When unstrained MgSiO3 (R-3) is measured, the highest zone-centre phonon is 802 cm⁻¹ (powder, 293 K, Raman spectroscopy). Calculations on MgSiO3 ilmenite (+1.5% biaxial strain in the (0001) plane) with MACE-MPA-0 (machine-learned potential) (remark: without LO-TO splitting) yield a top optical phonon of 736 cm⁻¹.
Calculations on ordered Sn0.25Si0.75O2 [P3] (at 1.5 GPa) with MACE-MPA-0 (machine-learned potential) yield a volume of 17.3 Å³ per atom.
Calculations on a nanosheet of HfTaSe4 with PET-MAD-S 1.6 (machine-learned potential) yield an energy of formation of -1.18 eV per atom.
Calculations on Ba2YNbO6 [Fm-3m] (+0.75% biaxial strain in the (001) plane) with PBEsol (remark: doubtful) yield a hole mass (harmonic mean over directions) of 1.421 m_e.